DFT (r2SCAN) gives a (001)-oriented Ca₂InN surface [Cmcm, #63] (12.5 Å thick layer) a calculated VBM–CBM gap of 0.0 eV. Experiment gives bulk Ca2InN (Cmcm) a band gap of 0 eV (a metal, no gap).